{"formula": "A15 V3Si", "sg": "Pm-3n, no. 223", "xc": "PET-OMat-S (machine-learned potential)", "heat of formation [eV atom⁻¹]": -0.47, "measured": "formation enthalpy -163.3 kJ/mol (powder, 298.15 K, fluorine bomb combustion calorimetry)"}
{"formula": "monoclinic Zn2As2O7", "sg": "C2/m, no. 12", "case": "under biaxial strain of +1% in the (010) plane", "xc": "PET-OMat-S (machine-learned potential)", "ΔE vs. the undeformed cell [meV/atom]": 1.153, "mean in-plane normal stress in the tension-positive convention [GPa]": 1.464}